{"formula": "monoclinic La2NiRu", "sg": "P2_1/m", "xc": "r2SCAN meta-GGA", "volume [Å³ per atom]": 23.1}
{"formula": "triclinic (C4H6O2N2)(C4H4O4)", "sg": "P-1", "xc": "r²SCAN+rVV10", "volume [Å³ per atom]": 8.6, "experiment": "volume 9.12 Å³/atom (90 K, diffraction)"}
{"formula": "monoclinic Na2Sr3Br8", "sg": "C2/m", "xc": "r²SCAN+rVV10", "volume [Å³ per atom]": 35.0}
{"formula": "tetragonal Mg6AgZn", "sg": "I4/mmm", "xc": "r2SCAN meta-GGA", "volume [Å³ per atom]": 20.1}
{"formula": "PuNi3-type ThFe3", "xc": "r2SCAN meta-GGA", "volume [Å³ per atom]": 16.4, "experiment": "volume 16.27 Å³/atom (diffraction)"}
{"formula": "orthorhombic K4UPu3O12", "sg": "Immm", "xc": "r2SCAN meta-GGA", "volume [Å³ per atom]": 15.8}
{"formula": "tetragonal La2Ag3Zn4In", "sg": "P-4m2", "xc": "r2SCAN meta-GGA", "volume [Å³ per atom]": 21.4}
{"formula": "tetragonal BaBi4O6Br2", "sg": "I4/mmm", "xc": "r²SCAN+rVV10", "volume [Å³ per atom]": 19.6}
{"formula": "monoclinic Rb2AgHCl6", "sg": "P2_1/c", "xc": "r²SCAN+rVV10", "volume [Å³ per atom]": 26.2}
{"formula": "tetragonal La2Pd4SbP3", "sg": "P-4m2", "xc": "r2SCAN meta-GGA", "volume [Å³ per atom]": 19.3}
{"formula": "triclinic BrCl3F4", "sg": "P-1", "xc": "r²SCAN+rVV10", "volume [Å³ per atom]": 20.5}
{"formula": "Hf6MnAl2", "sg": "P-62m", "xc": "r2SCAN meta-GGA", "volume [Å³ per atom]": 19.8}